1. AlO$_{4}$Ta (P-4m2): r2SCAN atomic volume 10 A^3/atom; vs experiment: AlO4Ta (C2/m): volume = 11.73 Å³/atom (diffraction)
2. ZrN (Fm-3m), on the lattice of TiN: MACE-MPA-0 (machine-learned potential) (remark: without LO-TO splitting) maximum zone-center phonon frequency (no LO-TO splitting) 621 cm-1
3. orthorhombic N$_{2}$SiZn, +1% equibiaxial strain in (010): PBEsol calculated minimum direct energy gap 3.336 eV
4. Al$_{2}$O$_{3}$ (R3m): PET-OMat-S+D3(BJ) (machine-learned potential) atomic volume 9 A^3/atom; vs experiment: Al2O3 (R-3c): volume = 8.47 Å³/atom (diffraction)
5. SSeZr (P3m1): PBE+D3(BJ) elastic constant C$_{44}$ 13.50 GPa
6. Ge2NPO (Cc), +1.2% biaxial strain in the (001) plane: HSE06@PBE calculated minimum direct energy gap 3.361 eV
7. MgZnPI (P3m1), -0.8% biaxial strain in the (0001) plane: HSE06 calculated energy gap 1.8 eV
8. wurtzite ZnO (P63mc): PBE lowest zone-centre optic mode frequency (negative when imaginary) 91.67 cm-1
9. FeNi$_{2}$Sn$_{7}$ (Fmm2): PBE atomic volume 21 A^3/atom
10. BaPdNiAs2 (I-4m2): rSCAN electronic density of states near the Fermi level (within about 0.2 eV) 0.653 states/eV per atom
11. TiTa (Cmmm), +3% biaxial strain in the (001) plane: PBEsol calculated energy gap 0.0 eV
12. D019 YAl3 (P63/mmc), -3.6% biaxial strain in the (0001) plane: PBEsol average in-plane stress (σ$_{xx}$ + σ$_{yy}$)/2 (tensile > 0) -3.982 GPa